Simulation summary

DFT (r2SCAN) run on orthorhombic Al₂ZrO₅ (space group Cmcm, No. 63) (remark: without LO-TO splitting) finished: highest Γ-point phonon frequency = 857 cm^-1
DFT (PBEsol) run on tetragonal Ni₈Si (space group I4/mmm, No. 139) (remark: without LO-TO splitting) finished: highest Γ-point phonon frequency = 319 cm^-1
SevenNet-l3i5 (machine-learned potential) run on Na4WO5 (space group I4) (remark: without LO-TO splitting) finished: highest Γ-point phonon frequency = 754 cm^-1
PET-OMat-S (machine-learned potential) run on orthorhombic Sr₂Co₃O₃S₂ (space group Pbam, No. 55) (remark: not the ground state; without LO-TO splitting) finished: highest Γ-point phonon frequency = 504 cm^-1
PET-OMat-S (machine-learned potential) run on orthorhombic Au₄In (space group Imma, No. 74) (remark: without LO-TO splitting) finished: highest Γ-point phonon frequency = 142 cm^-1
SevenNet-l3i5 (machine-learned potential) run on orthorhombic MgSc₃S (space group Cmcm, No. 63) (remark: without LO-TO splitting) finished: highest Γ-point phonon frequency = 315 cm^-1
DFT (PBEsol) run on trigonal Cu₂GaScO₄ (space group P3̄m1, No. 164), using the Cu₂GaAlO₄ cell parameters (remark: without LO-TO splitting) finished: highest Γ-point phonon frequency = 836 cm^-1
PET-OMat-S (machine-learned potential) run on FeV3P4 (space group Pm) (remark: without LO-TO splitting) finished: highest Γ-point phonon frequency = 433 cm^-1
DFT (r2SCAN) run on trigonal LaOsSbO₆ (space group P312, No. 149) (remark: without LO-TO splitting) finished: highest Γ-point phonon frequency = 690 cm^-1
PET-MAD-S 1.6 (machine-learned potential) run on trigonal FrKLiAuTe₂ (space group P3m1, No. 156) (remark: without LO-TO splitting) finished: highest Γ-point phonon frequency = 324 cm^-1
DFT (PBEsol) run on tetragonal SrPdCuAsSb (space group P4/nmm, No. 129) (remark: without LO-TO splitting) finished: highest Γ-point phonon frequency = 204 cm^-1
DFT (r2SCAN) run on SiGe (space group P-6m2), +1.5% biaxial strain in the (10-10) plane, other dimensions held (remark: without LO-TO splitting) finished: highest Γ-point phonon frequency = 450 cm^-1 [expt.: Si0.5Ge0.5 (diamond-type random alloy, Fd-3m): highest zone-centre phonon = 490 cm⁻¹ (film, 300 K, Raman scattering)]
PET-MAD-S 1.6+D3(BJ) (machine-learned potential) run on CO2 (space group Pbcn), -2.25% biaxial strain in the (100) plane (remark: without LO-TO splitting) finished: highest Γ-point phonon frequency = 2326 cm^-1 [expt.: CO2 (alpha-CO2 (cubic), Pa-3): highest zone-centre phonon = 2344 cm⁻¹ (film, 65 K, infrared transmission spectroscopy)]
WC run on trigonal K₂AgF₃ (space group P3̄m1, No. 164) (remark: without LO-TO splitting) finished: highest Γ-point phonon frequency = 280 cm^-1
DFT (PBEsol) run on trigonal LiRhSe₂ (space group P3̄m1, No. 164) (remark: without LO-TO splitting) finished: highest Γ-point phonon frequency = 309 cm^-1
EAM (force field) run on Fe2Co2Cu5Au3 (space group Cm) (remark: without LO-TO splitting) finished: highest Γ-point phonon frequency = 237 cm^-1
rev-vdW-DF2 run on tetragonal Cu₂MoSe₄ (space group I4̄2m, No. 121) (remark: without LO-TO splitting) finished: highest Γ-point phonon frequency = 326 cm^-1
SevenNet-l3i5 (machine-learned potential) run on hexagonal Mg₆ZnGa₂ (space group P6̄2m, No. 189) (remark: without LO-TO splitting) finished: highest Γ-point phonon frequency = 219 cm^-1
rVV10 run on monoclinic C₇H₁₁NO₄ (space group P2₁, No. 4) (remark: without LO-TO splitting) finished: highest Γ-point phonon frequency = 3481 cm^-1
MACE-MPA-0 (machine-learned potential) run on Mg2Hg2SeTe3 (space group R3m) (remark: without LO-TO splitting) finished: highest Γ-point phonon frequency = 273 cm^-1
SevenNet-l3i5 (machine-learned potential) run on rhombohedral Ta₇Cr (space group R3̄m, No. 166) (remark: without LO-TO splitting) finished: highest Γ-point phonon frequency = 203 cm^-1
rVV10 run on monoclinic C₂As₂F₁₂N₂Te₄ (space group P2₁/c, No. 14), under 4 GPa (remark: without LO-TO splitting) finished: highest Γ-point phonon frequency = 2287 cm^-1
PET-MAD-S 1.6 (machine-learned potential) run on hexagonal RbKNaAs (space group P6₃mc, No. 186) (remark: without LO-TO splitting) finished: highest Γ-point phonon frequency = 159 cm^-1
DFT (PBEsol) run on cubic Li₂Ti₃TaO₈ (space group P4₃32, No. 212) (remark: without LO-TO splitting) finished: highest Γ-point phonon frequency = 624 cm^-1
PET-OMat-S (machine-learned potential) run on orthorhombic Ti₃Rh₂Cu₂Al (space group Pmm2, No. 25) (remark: without LO-TO splitting) finished: highest Γ-point phonon frequency = 307 cm^-1
HSE06+D3(BJ) run on C12H16Cl4N2O6Pt (space group P-1), at 4 GPa (remark: without LO-TO splitting) finished: highest Γ-point phonon frequency = 3721 cm^-1
MACE-MPA-0 (machine-learned potential) run on rhombohedral Ca₃Ir₂O₆ (space group R3̄c, No. 167) (remark: without LO-TO splitting) finished: highest Γ-point phonon frequency = 526 cm^-1
PET-OMAD-S (machine-learned potential) run on rhombohedral Pd₃Sb₂Sn₃ (space group R3̄m, No. 166) (remark: without LO-TO splitting) finished: highest Γ-point phonon frequency = 216 cm^-1
DFT (PBEsol) run on orthorhombic Fe₃Ga₂Si₄ (space group Cmcm, No. 63) (remark: without LO-TO splitting) finished: highest Γ-point phonon frequency = 466 cm^-1
PET-OMat-S (machine-learned potential) run on monoclinic HfNbO₄ (space group C2/m, No. 12) (remark: without LO-TO splitting) finished: highest Γ-point phonon frequency = 817 cm^-1
MACE-MPA-0 (machine-learned potential) run on Mn5FeCo6 (space group Cmmm) (remark: without LO-TO splitting) finished: highest Γ-point phonon frequency = 266 cm^-1
r2SCAN+D3(BJ) run on triclinic C₈H₆I₄ (space group P1̄, No. 2) (remark: without LO-TO splitting) finished: highest Γ-point phonon frequency = 3183 cm^-1